Ca2Ge [P63/mmc, No. 194]; LAK; density of states within about 0.2 eV of the Fermi energy: 0.057 states/eV per atom
FeB-type TiSi; DFT-PBE; formation energy from the elements: -0.8 eV atom⁻¹; vs measured: formation enthalpy -143 kJ/mol (mass spectrometry)
rhombohedral SnCdO3, biaxial ε_∥ = +1.5%, (11-20) plane; DFT-PBEsol (remark: doubtful); harmonic average of the effective mass of holes over crystal directions: 2.713 m_0
CoCuAl2 [Fm-3m]; MACE-MPA-0 (machine-learned potential); polycrystalline longitudinal elastic wave velocity v_l: 6.403 km/s; transverse acoustic velocity v_T in polycrystalline form: 3.173 km/s; elastic Debye temperature θ_D: 461.3 K
BiScO3 [R3m]; DFT-r2SCAN; crystallographic density D_x: 6.794 g/cm³; average nearest-neighbor distance ⟨d_NN⟩: 2.057 Å; cell parameter a: 5.857 Å; lattice parameter c: 7.450 Å; mean Sc-site bond distance (CN = 6): 2.125 Å
Ga4N3P [P-43m]; PET-OMAD-S (machine-learned potential); lowest q = 0 optical phonon frequency ν_opt (minus sign if imaginary): 150.7 cm^-1
inverse trirutile Cr2WO6 [P42/mnm], spins ferromagnetic; DFT-r2SCAN; maximum site-projected spin moment: 2.795 μB; vs measured: Cr2WO6 (P42/mnm): ordered moment 2.14 μB (for Cr, 4.2 K)
Ca2SrP2O8 [R-3m]; HSE06@PBE; calculated minimum direct band gap: 7.495 eV
MgO [P42/mnm], -2% uniaxial strain along [001]; SevenNet-l3i5+D3(BJ) (machine-learned potential); strain energy per atom: 1.799 meV per atom; uniaxial normal stress (compression negative): -2.338 GPa
CdMgSe2 [P3m1, No. 156], P3m1 ordering, 12% unlike pairs; DFT-PBEsol (remark: doubtful: it includes the strain energy of another functional's geometry); formation energy from the elements: -0.9 eV atom⁻¹
LuYLa2O6 [P3m1, No. 156], -3% biaxial strain parallel to (0001), zero out-of-plane strain; DFT-PBE; electron effective mass: 1.54 m_0
ScAgO2 [P4/mmm, No. 123]; PBE+D3(BJ); average Fermi velocity: 2.140 10⁵ m/s; C11: 329.2 GPa; C12: 139.0 GPa; C13: 26.48 GPa; C33: 88.54 GPa; C44: -13.89 GPa
TiHfBa2O6 [P4/mmm, No. 123], at 8 GPa; BLYP; calculated minimum direct band gap: 2.103 eV
β-MgCl2 [P-3m1, No. 164], biaxial ε_∥ = +0.5%, (0001) plane; r2SCAN+D3(BJ); average volume per atom: 22 Å^3/atom; vs measured: unstrained MgCl2 (P-3m1): volume 22.68 Å³/atom (diffraction)
W2HfS3Se3, 2D slab; DFT-PBEsol (remark: without LO-TO splitting); ω_max(Γ): 405 cm^-1
TiZrN2 [R-3m, No. 166]; DFT (LDA); density of states within about 0.2 eV of the Fermi energy: 0.377 states/eV per atom; energy relative to the P3m1 phase: -1.37 meV per atom
zinc-blende GaN, biaxial ε_∥ = +2.4%, (110) plane; PET-OMat-S (machine-learned potential) (remark: without LO-TO splitting); ω_max(Γ): 497 cm^-1; vs measured: unstrained GaN (F-43m): highest zone-centre phonon 552 cm⁻¹
TaLi2AsO6 [R3, No. 146]; PET-OMat-S (machine-learned potential); average volume per atom: 10 Å^3/atom
CdGe2CuO4 [Pmm2, No. 25], at 6 GPa; DFT (LDA); average volume per atom: 11 Å^3/atom
GeS, sheet; DFT-PBE; calculated minimum direct band gap: 1.535 eV
Sb2Te3, 2D slab; DFT-r2SCAN; electron affinity (EA): 4.2 eV
Ca2PbP2 [P-4m2]; DFT-PBE; lowest q = 0 optical phonon frequency ν_opt (minus sign if imaginary): 78.87 cm^-1
D03 GaFe3, moments aligned ferromagnetically; TPSS (remark: doubtful: it includes the strain energy of another functional's geometry); formation energy from the elements: -0.1 eV atom⁻¹
Ni, biaxial ε_∥ = +1.5%, (111) plane; revTPSS; density of states within about 0.2 eV of the Fermi energy: 1.486 states/eV per atom; average Fermi velocity: 3.052 10⁵ m/s; spin polarization near the Fermi level: -77.46 %; maximum site-projected spin moment: 0.679 μB; vs measured: unstrained Ni (Fm-3m): ordered moment 0.62 μB (for Ni, neutron scattering)